Calculated properties

formula  space group  case  theory  remark  result  observed
rhombohedral Sr<sub>3</sub>CoRuO<sub>6</sub>  R-3c  ruthenium-site niobium (Nb<sub>Ru</sub>), site fraction 1/4  hybrid DFT (HSE06)  doubtful  calculated maximum gap around the Fermi energy 0.635 eV; calculated HOMO-LUMO gap 0.385 eV  -
hexagonal silver iodide  P6<sub>3</sub>mc  neutral iodine monovacancy (V<sub>I</sub>) (site 1 of 2), 32-atom host supercell  DSH  doubtful  calculated maximum gap around the Fermi energy 1.091 eV; total spin magnetic moment of the cell 0.500 μB; largest local spin magnetic moment μ<sub>spin</sub> 0.070 μB  undoped AgI (cubic): band gap 2.8 eV
tetragonal BaAg<sub>2</sub>SiSe<sub>4</sub>  I-42m  -  r2SCAN+SOC  -  calculated maximum gap around the Fermi energy 0.734 eV; calculated HOMO-LUMO gap 0.734 eV  band gap 1.83 eV (tetragonal)
trigonal Mg<sub>2</sub>CdZnSe<sub>4</sub>  P3m1  cadmium-site antimony (Sb<sub>Cd</sub>), site fraction 1/4  HISS  doubtful  calculated maximum gap around the Fermi energy 0.579 eV  -
hexagonal Ga2S3  P61  -  mBEEF  -  calculated maximum gap around the Fermi energy 2.448 eV; calculated HOMO-LUMO gap 2.448 eV  Ga2S3 (α): band gap 3.42 eV (77 K, transmission and reflectivity)
rhombohedral Ba<sub>3</sub>W<sub>2</sub>O<sub>9</sub>  R-3c  tungsten-site aluminum (Al<sub>W</sub>), site fraction 1/4  r2SCAN+rVV10  -  calculated maximum gap around the Fermi energy 2.610 eV; calculated HOMO-LUMO gap 1.007 eV  -
monoclinic hafnia  P2<sub>1</sub>/c  hafnium-site cadmium (Cd<sub>Hf</sub>), 25% Cd doping  hybrid DFT (HSE06)  -  calculated maximum gap around the Fermi energy 3.550 eV; calculated HOMO-LUMO gap 0.000 eV; total spin magnetic moment of the cell 2 μB; largest local spin magnetic moment μ<sub>spin</sub> 0.572 μB  undoped HfO2 (P21/c): band gap 5.9 eV
trigonal Ca<sub>2</sub>CdI<sub>6</sub>  P-31m  neutral calcium self-interstitial (Ca<sub>i</sub>), 27-atom host supercell  HSE06+D3(BJ)  doubtful  calculated maximum gap around the Fermi energy 2.660 eV; total spin magnetic moment of the cell 2 μB; largest local spin magnetic moment μ<sub>spin</sub> 0.299 μB  -
ZrSeTe  -  neutral tellurium antisite on the selenium site (Te<sub>Se</sub>) in a sheet, 48-atom host supercell  HSE12  -  calculated maximum gap around the Fermi energy 0.596 eV; calculated HOMO-LUMO gap 0.596 eV  -
GeS2  P42/nmc  -  PBEsol+SOC  -  calculated maximum gap around the Fermi energy 1.101 eV; calculated HOMO-LUMO gap 1.101 eV  GeS2 (amorphous): optical gap 3.07 eV (298 K, Tauc gap)
orthorhombic calcium fluoride  Pnma  -  hybrid DFT (HSE06)  -  calculated maximum gap around the Fermi energy 10.09 eV; calculated HOMO-LUMO gap 10.09 eV  CaF2 (Fm-3m): band gap 12.0 eV
triclinic VS<sub>2</sub>N<sub>3</sub>Br<sub>2</sub>  P-1  neutral bromine monovacancy (v<sub>Br</sub>) (1-fold site), 32-atom host supercell  DFT (LDA)  doubtful  calculated maximum gap around the Fermi energy 0.610 eV  -
cubic Sr<sub>6</sub>TiO<sub>8</sub>  Fm-3m  -  GW (G0W0 from PBEsol)  -  calculated maximum gap around the Fermi energy 4.686 eV; calculated HOMO-LUMO gap 4.686 eV  -
tetragonal Rb<sub>2</sub>NbSeCl<sub>5</sub>  I4mm  niobium-site tungsten (W<sub>Nb</sub>), site fraction 1/4  M08-SO  doubtful  calculated maximum gap around the Fermi energy 4.866 eV  -
orthorhombic Ge<sub>3</sub>Si<sub>2</sub>C<sub>3</sub>  Fmm2  -  HSEsol  -  calculated maximum gap around the Fermi energy 0.832 eV; calculated HOMO-LUMO gap 0.832 eV  -
SnSSe  -  two-dimensional crystal  HSE12  -  calculated maximum gap around the Fermi energy 1.933 eV; calculated HOMO-LUMO gap 1.933 eV  -
triclinic Mo<sub>4</sub>S<sub>2</sub>Se<sub>3</sub>Te<sub>3</sub>  P1  -  optB88-vdW  -  calculated maximum gap around the Fermi energy 0.719 eV; calculated HOMO-LUMO gap 0.719 eV  -
LaHCl2  P63/mmc  -  DD-r2SCANH  -  calculated maximum gap around the Fermi energy 6.953 eV; calculated HOMO-LUMO gap 6.953 eV  -
LuTaO4  P2/c  Rh substituting for Lu, 1 in 4  hybrid DFT (HSE06)  -  calculated maximum gap around the Fermi energy 3.593 eV; calculated HOMO-LUMO gap 3.593 eV  -
Sn2BiSb3Te8  Cm  neutral Te interstitial, 42-atom cell  DFT (r2SCAN)  -  calculated maximum gap around the Fermi energy 0.329 eV; calculated HOMO-LUMO gap 0.329 eV  -
Ti2HgCl4  P-1  -  HISS  doubtful  calculated maximum gap around the Fermi energy 0.547 eV; calculated HOMO-LUMO gap 0.547 eV  -
wurtzite zinc telluride  P6<sub>3</sub>mc  zinc-site lead (Pb<sub>Zn</sub>), site fraction 1/18  r2SCAN+rVV10  -  calculated maximum gap around the Fermi energy 1.258 eV; calculated HOMO-LUMO gap 1.258 eV  ZnTe (P63mc): band gap 2.3 eV (nanostructure, micro-photoluminescence of single nanowires at room temperature)
triclinic YMnGeO<sub>5</sub>  P-1  neutral manganese antisite on the germanium site (Mn<sub>Ge</sub>), 32-atom host supercell  DD-RSH-CAM  -  calculated maximum gap around the Fermi energy 3.407 eV; calculated HOMO-LUMO gap 3.407 eV; total spin magnetic moment of the cell 5 μB; largest local spin magnetic moment μ<sub>spin</sub> 3.575 μB  -
4H-tin disulfide  -  tin-site beryllium (Be<sub>Sn</sub>), site fraction 1/8  HSE06+D3(BJ)  -  calculated maximum gap around the Fermi energy 2.000 eV; calculated HOMO-LUMO gap 2.000 eV  undoped SnS2 (4-layer polytype, P63mc): band gap 2.22 eV (optical absorption)
CaOF  C2/m  -  optB86b-vdW  -  calculated maximum gap around the Fermi energy 3.736 eV; calculated HOMO-LUMO gap 3.736 eV  -
CaGe2O5  P-1  W substituting for Ge (site 2 of 3), 1 in 12  hybrid DFT (HSE06)  -  calculated maximum gap around the Fermi energy 2.907 eV; calculated HOMO-LUMO gap 1.482 eV; total spin magnetic moment of the cell 2 μB  -
hexagonal delafossite ScCuO<sub>2</sub>  -  -  HISS  -  calculated maximum gap around the Fermi energy 4.334 eV; calculated HOMO-LUMO gap 4.334 eV  ScCuO2 (3-layer polytype, R-3m): optical gap 3.88 eV (powder, UV-vis absorption spectra)
cadmium iodide  -  two-dimensional crystal  HISS  -  calculated maximum gap around the Fermi energy 3.881 eV; calculated HOMO-LUMO gap 3.881 eV  -
cubic bismuth orthosilicate  I-43d  oxygen-site selenium (Se<sub>O</sub>), site fraction 1/24  hybrid DFT (HSE06)  -  calculated maximum gap around the Fermi energy 4.335 eV; calculated HOMO-LUMO gap 4.335 eV  undoped Bi4Si3O12 (I-43d): optical gap 4.35 eV (single crystal, transmission cut-off wavelength)
triclinic Tl<sub>2</sub>Se<sub>2</sub>O<sub>5</sub>  P1  neutral oxygen monovacancy (V<sub>O</sub>) (site 2 of 5), 27-atom host supercell  B3LYP  -  calculated maximum gap around the Fermi energy 3.587 eV; calculated HOMO-LUMO gap 3.587 eV  -
trigonal CaH<sub>2</sub>O<sub>2</sub>  P-3m1  neutral oxygen monovacancy (V<sub>O</sub>), 45-atom host supercell  SCAN  -  calculated maximum gap around the Fermi energy 4.596 eV; calculated HOMO-LUMO gap 4.596 eV  -
tetragonal Cs<sub>3</sub>LaI<sub>6</sub>  P4<sub>2</sub>/m  -  DFT (PBEsol)  -  calculated maximum gap around the Fermi energy 3.299 eV; calculated HOMO-LUMO gap 3.299 eV  -